DFT results

formula, symmetry, functional, formation energy per atom [eV/atom], experiment
Zr2ON2, Ibca, DFT-r2SCAN, -2.39, -
Ge2As2O7, C2/c, DFT-HSE06, -1.43, -
CuTeSeCl, P21/c, r2SCAN+rVV10, -0.40, -
Ni8GaB15O32, P1, r2SCAN+U, -2.21, -
CaPd2Ge2, I4/mmm, DFT-r2SCAN, -0.73, -
In4PbBi4, I4/m, r2SCAN+rVV10, 0.07, -
AgInSeS, I212121, DFT-r2SCAN, -0.56, -
Hf2PdAl3, P63/mmc, DFT-r2SCAN, -0.68, -
Ta2NbC2, R-3m, DFT-PBEsol, -0.67, -
Ge3Te2S, P3m1, r2SCAN+rVV10, -0.07, -
Na2Sn(SeO4)2, R-3m, DFT-r2SCAN, -1.20, -
Ba3CoO5, I4/mcm, DFT-r2SCAN, -2.41, -
Zn(NO3)2·2H2O, P21/c, r2SCAN+D4, -0.82, formation enthalpy -265.36 kcal/mol for Zn(NO3)2(H2O)2 (298.15 K)
CaAl2O4 (monocalcium aluminate), Pna21, DFT-r2SCAN, -3.31, "CaAl2O4 (P21/c): formation enthalpy -2320 kJ/mol (298 K, thermochemical tables)"
BaCuGa, P213, DFT-r2SCAN, -0.34, -
Ba2BiSbO6, R-3, DFT-r2SCAN, -2.24, -